DFT results

We ran PBE on Li2NaCrF6 (Fm-3m) and found that its highest spin moment of any atom is 2.795 Bohr magnetons.

We ran HSE06@PBE on BaSrZr2O6 (P4/mmm) (+1% biaxial strain in the (001) plane) and found that its calculated band-gap energy is 5.0 eV.

We ran PBE on NiAs2 (nickel diarsenide) (No. 15) and found that its average volume per atom is 18 Å^3/atom. When NiAs2 (Pnnm) is measured, the volume is 16.29 Å³/atom (diffraction).

We ran LDA on orthorhombic iron disulfide (uniaxial strain ∥ [001]: +1.6%) and found that its a is 4.321 Å, its lattice parameter b is 5.303 Å, its c-axis lattice parameter is 3.380 Å, its density is 5.144 g/cm^3, its average distance from each atom to its closest neighbor is 2.180 Å and its minimum first-shell coordination distance d_min of Fe is 2.180 Å. In the lab, FeS2 (marcasite, Pnnm) shows a = 4.447, b = 5.429, c = 3.385 Å (single crystal, 160 K, Pnnm setting, single-crystal X-ray diffraction, on the paper's own axes). In the lab, unstrained FeS2 (marcasite, Pnnm) shows a density of 4.87 g/cm³ (298 K).